{"compound": "tetragonal W7Nb", "space_group": "No. 123", "system": "+3.6% uniaxial strain along [110], other dimensions held", "method": "r2SCAN-L", "density of states N(E) averaged over approximately EF ± 0.2 eV [states/eV per atom]": 0.370}
{"compound": "tetragonal IrV5Si2", "space_group": "No. 115", "method": "PET-OMat-S (machine-learned potential)", "elastic stiffness constant C44 [GPa]": 102.4, "νH": 0.267, "aggregate compressional wave velocity VP [km s⁻¹]": 6.722, "shear sound speed (polycrystalline) [km s⁻¹]": 3.789, "elastic-constant Debye temperature TD [K]": 533.1}
{"compound": "tetragonal WGe2 (tungsten digermanide)", "space_group": "No. 139", "system": "-1.2% biaxial strain in the (110) plane", "method": "DFT-PBEsol", "volume [A^3/atom]": 14.6}
{"compound": "monoclinic C8H18N2Te4", "space_group": "No. 12", "system": "at 2 GPa", "method": "TASK", "me* [mₑ]": 1.52}
{"compound": "RuAg2Cu3", "space_group": "P3m1", "system": "+2.4% biaxial strain in the (0001) plane", "method": "DFT-PBEsol", "theoretical Eg [eV]": 0.00}
{"compound": "cadmium tin diphosphide chalcopyrite", "system": "+2% biaxial strain in the (100) plane, other dimensions held", "method": "DFT-PBEsol", "strain-induced change in total energy [meV/atom]": 8.054, "avg. in-plane stress (+ = tension) [GPa]": 2.606}
{"compound": "trigonal SnCuSb", "space_group": "No. 156", "method": "DFT-PBEsol", "E_f [eV per atom]": 0.05}
{"compound": "rhombohedral AuSr2P", "space_group": "No. 160", "method": "N12", "incompressibility [GPa]": 32}
{"compound": "RbCuC2", "space_group": "P42/mmc", "method": "DFT (LDA)", "remark": "doubtful: it relaxed to a cell whose proportions differ from the given one's by over 8%", "incompressibility [GPa]": 42}
{"compound": "hexagonal Au5W", "space_group": "No. 189", "method": "DFT (LDA)", "density of states N(E) averaged over approximately EF ± 0.2 eV [states/eV per atom]": 0.581}
{"compound": "tetragonal Nb2Se", "space_group": "No. 129", "system": "-1% biaxial strain in the (001) plane", "method": "GFN1-xTB (tight binding)", "remark": "doubtful: it relaxed to a cell whose proportions differ from the given one's by over 8%", "volume [A^3/atom]": 17.2, "measured": "unstrained Nb2Se (C2/m): volume = 18.51 Å³/atom (diffraction)"}
{"compound": "monoclinic NbTiSe2Te2", "space_group": "No. 12", "method": "vdW-DF2", "volume [A^3/atom]": 28.4}